Simulation summary

Formula, Symmetry, Case, measured, Theory, Remark, Result
rutile (TiO2), -, uniaxial strain ε = +0.75% along [001], unstrained TiO2 (P42/mnm): volume 10.39 Å³/atom (diffraction), WC, -, V/N 10.4 A^3/atom
Al3PAsSb, P3m1, -, -, DFT-PBE, -, V/N 24.7 A^3/atom
LuVAs2Cl2, Pm, -, -, PBE+D3(BJ), -, a 6.136 Å; cell length b 3.535 Å; lattice parameter c 6.331 Å; density 5.403 g/cm³; average distance from each atom to its closest neighbor 2.457 Å; β (conventional cell) 91.50 deg
Ta2O5, "Cmmm, no. 65", -, "Ta2O5 (Amm2): band gap 4.0 eV (powder, diffuse reflectance)", GLLB-SC, -, calculated direct band gap 4.953 eV
Ca3SrSi8, "C222, no. 21", uniaxial strain ε = -2.4% along [010], -, PET-OMat-S (machine-learned potential), -, V/N 21.3 A^3/atom
Ta2BiAgO7, "P4/mmm, no. 123", -, -, MACE-MPA-0+D3(BJ) (machine-learned potential), without LO-TO splitting, ω_max(Γ) 889 cm⁻¹
CoFe3B4, "Pm, no. 6", -, -, DFT-PBEsol, -, magnetic moment per atom 0.41 μB per atom
InB5P6, "Amm2, no. 38", -, -, SevenNet-0 (machine-learned potential), doubtful: it includes the strain energy of another functional's geometry, E_form 0.29 eV per atom
FeMnSr2O6, "Fm-3m, no. 225", at 7.5 gigapascals, -, DFT-PBEsol, -, magnetic moment per atom 0.67 μB per atom
hawleyite (CdS), -, -, "CdS (F-43m): highest zone-centre phonon 246 cm⁻¹ (film, 4.1 nm, 100 K, in situ resonant Raman)", PET-OMat-S (machine-learned potential), without LO-TO splitting, ω_max(Γ) 217 cm⁻¹
Pt2Ge, Pnma, -, -, DFT-PBEsol, -, N(E) within ~0.4 eV of EF 0.256 states/eV per atom
TaLa2KO6, "P4mm, no. 99", -, -, DFT-PBE, -, density 6.314 g/cm³; average distance from each atom to its closest neighbor 2.206 Å; a 4.098 Å; lattice parameter c 9.298 Å; first-shell ⟨d⟩ at the La site 2.388 Å
Hf2SiN4, "Imma, no. 74", -, -, PBE0@PBE, -, calculated band gap Eg 2.87 eV
TaNbRe2, C2/m, -, -, PET-OMat-S (machine-learned potential), -, V/N 16.5 A^3/atom
thortveitite (Sc2Si2O7), "C2/m, no. 12", "(001)-plane biaxial strain: +2%, cell clamped out of plane", -, PET-OMat-S+D3(BJ) (machine-learned potential), -, E(ε) − E(0) 10.04 meV/atom; ⟨σ∥⟩ (tension positive) 6.615 GPa
A15 AuV3, -, -, a = 4.88 Å (A15), DFT-PBE, -, density 10.06 g/cm³; average distance from each atom to its closest neighbor 2.507 Å; a 4.870 Å; mean bond length between the V site and its 14 nearest neighbours 2.830 Å
IrTiHf2Si4, "Pm, no. 6", -, -, DFT-r2SCAN, -, N(E) within ~0.2 eV of EF 0.415 states/eV per atom
AlBN2, "P3m1, no. 156", -, -, r²SCAN+D3(BJ), -, N(E) within ~0.4 eV of EF 0.221 states/eV per atom
Zn2Cd3S3Se2, "Cm, no. 8", uniaxial strain ε = +2.25% along [001], -, PET-MAD-S 1.6 (machine-learned potential), -, V/N 24.3 A^3/atom
InAgTe2, "P-4m2, no. 115", at 1 gigapascals, InAgTe2 (I-42d) at ambient pressure: volume 33.02 Å³/atom (diffraction), DFT-PBE, -, V/N 33.9 A^3/atom
NiScP, "F-43m, no. 216", -, -, DFT-r2SCAN, -, V/N 15.1 A^3/atom
Al2Cd, "P-3m1, no. 164", -, -, DFT (LDA), -, N(E) within ~0.2 eV of EF 0.339 states/eV per atom; Fermi-surface average of vF 12.26 10⁵ m/s; Hill shear modulus 15.30 GPa; Hill Young's modulus EH 43.05 GPa; elastic stiffness c11 112.7 GPa; elastic stiffness c12 66.80 GPa
rock-salt ZnO, -, -0.8% equibiaxial strain in (001), unstrained ZnO (P63mc): static permittivity 8.5 (300 K), DFT-PBEsol, -, static dielectric constant κ 25.8
As2P5I3, "Cm, no. 8", at 2 gigapascals, -, PBE+D3(BJ), -, V/N 23.3 A^3/atom